When HfTiSi2 in Pmn21 is calculated with GGA-PBEsol, the formation energy is -0.9 eV/atom. When Sn2AsS in R-3m (-1.2% axial strain in the [11-20] direction) is calculated with PET-OMat-S (machine-learned potential), the energy relative to the unstrained cell is 0.716 meV/atom and the uniaxial stress, positive in tension is -0.760 GPa. We ran GGA-PBEsol on RuCaSr2S6 in I4/m and found that its bulk modulus is 71 GPa. When AgCa2Sb in Fm-3m is calculated with GGA-PBEsol (remark: without LO-TO splitting), the highest zone-center phonon frequency is 174 cm-1. When HBr phase III in Cmc21 (external pressure of 1.5 GPa) is calculated with HSE06+D3, the lowest optical phonon at the zone centre (negative if imaginary) is 51.10 cm⁻¹. When Al4AuPt5Ca2 in Cmmm (-0.75% axial strain in the [001] direction) is calculated with r²SCAN, the energy relative to the unstrained cell is 0.772 meV/atom and the uniaxial stress, positive in tension is -1.765 GPa. We ran PET-OMat-S (machine-learned potential) on SnSiGe2 in P-4m2 (-0.75% isotropic strain within the (001) plane) and found that its volume is 25 Å³/atom. We ran PET-MAD-S 1.6 (machine-learned potential) on CaSr7As4 in R3m (remark: without LO-TO splitting) and found that its highest zone-center phonon frequency is 182 cm-1. When Ta2Ag3Pd in Pm is calculated with GGA-PBEsol, the density of states within about 0.4 eV of the Fermi level is 0.558 states/eV per atom, the shear modulus (Hill average) is 62.37 GPa, the Young's modulus (Hill average) is 168.1 GPa, the highest zone-centre vibration of the computed cell is 196.6 cm⁻¹, the energy of mixing from TaPd2 and TaAg2 in the Cmcm structure is -13.47 meV/atom and the Poisson's ratio (Hill average) is 0.348. When Cu2BiLaO2Te2 in P4mm is calculated with GGA-PBEsol, the lowest optical phonon at the zone centre (negative if imaginary) is 37.57 cm⁻¹. We ran MACE-MPA-0 (machine-learned potential) on SnMn3 in P4mm (remark: doubtful) and found that its volume is 15 Å³/atom. Experimentally, SnMn3 (P63/mmc) has a volume of 15.77 Å³/atom (diffraction). We ran HSE on VAl2AsO8 in F-43m and found that its formation energy is -2.2 eV/atom.